Calculated properties

1. RuCoPtAl [F-43m]: SOGGA volume 13 Å^3/atom
2. PtPdGe2Si2 [R-3m]: PBEsol volume 17 Å^3/atom
3. Ga4Al4Sb5As3 [P3m1], -1.5% biaxial strain in the (11-20) plane: PET-MAD-S 1.6+D3(BJ) (machine-learned potential) volume 26 Å^3/atom
4. hexaindium heptasulfide [P2_1/m], -1.6% uniaxial strain along [010]: r²SCAN volume 23 Å^3/atom; vs experiment: unstrained In6S7 (P21/m): volume 22.86 Å³/atom (diffraction)